Simulation summary

Calculations on fluorite TiO2 in Fm-3m with PBE yield an E_f of -2.76 eV atom⁻¹. Experiment gives TiO2 (tetragonal (γ)) a formation enthalpy of -944 kJ/mol (298 K).
Calculations on tetragonal MoGeSi in I4mm ((001) in-plane biaxial strain of +0.75%) with PBEsol yield a length of lattice vector a of 3.269 Å, a c of 7.985 Å, a mass density of 7.652 g/cm³, an avg. NN distance rNN of 2.616 Å, a minimum first-shell distance around Mo of 2.636 Å and a longest Mo bond length in the first coordination shell of 2.726 Å.
With LDA, we obtain for hexagonal NbSbBr in P-6m2 (under biaxial strain of +1% in the (0001) plane, other dimensions fixed) an average DOS within approximately ±0.2 eV of the Fermi level of 0.689 states/eV per atom.
With PBEsol, we obtain for a sheet of Ga2SeS (+1.5% biaxial strain in its plane) a strain energy Es of 3.546 meV atom⁻¹ and an avg. in-plane σ2D (tension > 0) of 1.415 N/m.
With PBEsol, we obtain for monoclinic CO2 in C2 (under biaxial strain of -4.5% in the (001) plane, other dimensions fixed) (remark: doubtful) a directionally averaged hole effective mass (harmonic mean) of 3.323 mₑ and a strain energy Es of 43.78 meV atom⁻¹.
With MACE-MPA-0 (machine-learned potential), we obtain for V3MoNi8 in C2/m a volume of 11.7 Å³ per atom.
Calculations on tetragonal InGaPAs in P-4m2 ((110) in-plane biaxial strain of -3.6%) with PBE (remark: without LO-TO splitting) yield a highest-frequency Γ mode without LO–TO splitting of 338 cm⁻¹.
With PBE, we obtain for monoclinic Ca2CdZnO4 in Cm a CBM effective mass of 0.32 mₑ.
With LAK, we obtain for alpha-FeSi2 (+1.5% axial strain along [100] at fixed cross-section) an average DOS within approximately ±0.2 eV of the Fermi level of 0.325 states/eV per atom, a mean Fermi velocity ⟨vF⟩ of 2.600 10⁵ m/s, a strain energy Es of 3.042 meV atom⁻¹ and a uniaxial stress (tension positive) of 5.369 GPa.
Calculations on CdH2O2 in P-3m1 with GW (G0W0@PBE) yield a theoretical VBM–CBM gap of 3.39 eV. Experimentally, CdH2O2 (P-3m1) has a band gap of 4.45 eV (nanostructure, 40 nm, optical absorption).
With AM05, we obtain for hexagonal Cu4S2TeSe in P-6m2 an average DOS within approximately ±0.2 eV of the Fermi level of 0.687 states/eV per atom.
Calculations on Co4FePt3 in I4/mmm with EAM (force field) yield a Voigt–Reuss–Hill shear modulus of 53.43 GPa, a VRH-averaged elastic modulus E of 147.5 GPa, a single-crystal elastic constant C11 of 302.0 GPa, a single-crystal elastic constant C12 of 136.3 GPa, a single-crystal elastic constant C13 of 191.9 GPa and a single-crystal elastic constant C33 of 216.6 GPa.
Calculations on a two-dimensional (2D) nanosheet of NbSe2 (ε_biax = +0.5% in plane) with PET-MAD-S 1.6 (machine-learned potential) (remark: without LO-TO splitting) yield a highest-frequency Γ mode without LO–TO splitting of 276 cm⁻¹.
Calculations on TaCrN2 in Imm2 with MACE-MPA-0 (machine-learned potential) yield a Voigt–Reuss–Hill shear modulus of 128.7 GPa, a VRH-averaged elastic modulus E of 332.7 GPa, a Poisson's ratio νH in the Hill approximation of 0.293, a longitudinal wave velocity of the polycrystalline aggregate of 6.280 km s⁻¹, a transverse acoustic velocity vT in polycrystalline form of 3.401 km s⁻¹ and a Debye temperature (elastic) of 529.1 K.
With PBE, we obtain for ZrP2 in P6/mmm a mass density of 5.150 g/cm³, an avg. NN distance rNN of 2.551 Å, a length of lattice vector a of 4.105 Å, a c of 3.384 Å and a mean bond length between the P site and its 3 nearest neighbours of 2.370 Å. In experiments on ZrP2 (phase not stated), the density is 5.1 g/cm³ (orthorhombic).
Calculations on a two-dimensional (2D) nanosheet of TaMoTe4 with PBEsol yield an E_f of -0.23 eV atom⁻¹.